{"compound": "cubic CaCr4MnSe8", "space_group": "F-43m", "system": "+1% uniaxial strain parallel to [111]", "method": "PET-OMat-S (machine-learned potential)", "energy relative to the unstrained structure [meV atom⁻¹]": 0.434, "uniaxial stress σ (positive in tension) [GPa]": 0.567}
{"compound": "rhombohedral AlN4ScY2", "space_group": "R-3m", "method": "PET-MAD-S 1.6 (machine-learned potential)", "lowest zone-centre optic mode frequency (negative when imaginary) [1/cm]": 107.4}
{"compound": "tetragonal Pt3Ti", "space_group": "I4/mmm", "method": "r2SCAN-L", "formation enthalpy [eV/atom]": -0.80}
{"compound": "Ag3Ge", "space_group": "Pm-3m", "method": "DFT (r2SCAN)", "average volume per atom [Å^3/atom]": 17.4}
{"compound": "Ti2Cr", "space_group": "Cmcm", "system": "at 2 GPa", "method": "hybrid DFT (HSE06)", "remark": "without LO-TO splitting", "top zone-centre optical mode [1/cm]": 328}
{"compound": "trigonal AlNi2Si2", "space_group": "P-3m1", "method": "MACE-MPA-0 (machine-learned potential)", "lowest zone-centre optic mode frequency (negative when imaginary) [1/cm]": 130.2}
{"compound": "trigonal B3P2Sb", "space_group": "P3m1", "system": "(0001) plane strained biaxially by +0.75%", "method": "sX-LDA", "theoretical minimum vertical band gap [eV]": 1.784}
{"compound": "ZrHf2CuN", "space_group": "P4/mmm", "method": "mBEEF", "electronic density of states near the Fermi level (within about 0.2 eV) [states/eV per atom]": 0.434}
{"compound": "hcp silver", "method": "PET-OMAD-S (machine-learned potential)", "average volume per atom [Å^3/atom]": 16.6, "experiment": "volume 17.81 Å³/atom (diffraction)"}
{"compound": "cubic Co4NbRh", "space_group": "F-43m", "method": "DFT (r2SCAN)", "electronic density of states near the Fermi level (within about 0.2 eV) [states/eV per atom]": 0.974, "spin polarization near the Fermi level [%]": -55.17, "maximum site-projected spin moment [Bohr magnetons]": 1.911}
{"compound": "CuPt-ordered InAlP2", "space_group": "R3m", "system": "+2% uniaxial strain along [0001], other dimensions held", "method": "DFT-PBEsol", "energy relative to the unstrained structure [meV atom⁻¹]": 3.900, "uniaxial stress σ (positive in tension) [GPa]": 2.811}
{"compound": "rhombohedral zinc zirconate", "space_group": "R-3", "method": "DSH", "theoretical minimum vertical band gap [eV]": 6.726}
{"compound": "tetragonal AlAuMg4", "space_group": "I422", "method": "DFT (r2SCAN)", "remark": "doubtful: the k-mesh, or the interpolation on it, may be too coarse", "a-axis length [angstrom]": 6.754, "lattice parameter c [angstrom]": 5.314}
{"compound": "monoclinic Cd2HfO4", "space_group": "C2/m", "method": "DFT (r2SCAN)", "lowest zone-centre optic mode frequency (negative when imaginary) [1/cm]": 55.88, "average high-frequency dielectric constant": 4.578, "long-wavelength index of refraction (isotropic average)": 2.140}
{"compound": "rhombohedral ScTe2Tl", "space_group": "R3m", "method": "hybrid DFT (HSE06)", "remark": "without LO-TO splitting", "top zone-centre optical mode [1/cm]": 242}
{"compound": "Rb2YScSe4", "space_group": "P2/m", "method": "MS2", "remark": "doubtful: it includes the strain energy of another functional's geometry", "formation enthalpy [eV/atom]": -1.80}